{"compound": "AuCuSn8", "space_group": "C222", "system": "uniaxial strain ∥ [010]: -1.6%", "method": "GGA-PBE", "computed E_gap [eV]": 0.00}
{"compound": "KCuHgI4", "space_group": "P222", "method": "HSEsol", "computed E_gap [eV]": 2.04}
{"compound": "hexagonal Na3Sb", "space_group": "P63/mmc", "system": "at 1 GPa", "method": "r²SCAN", "cell volume per atom [A^3/atom]": 27.7, "experiment": "Na3Sb (P63/mmc) at ambient pressure: volume = 29.48 Å³/atom (diffraction)"}
{"compound": "CdSnO3", "space_group": "Pnma", "method": "MACE-MPA-0 (machine-learned potential)", "energy per atom referenced to the Cm structure [meV per atom]": -97.12}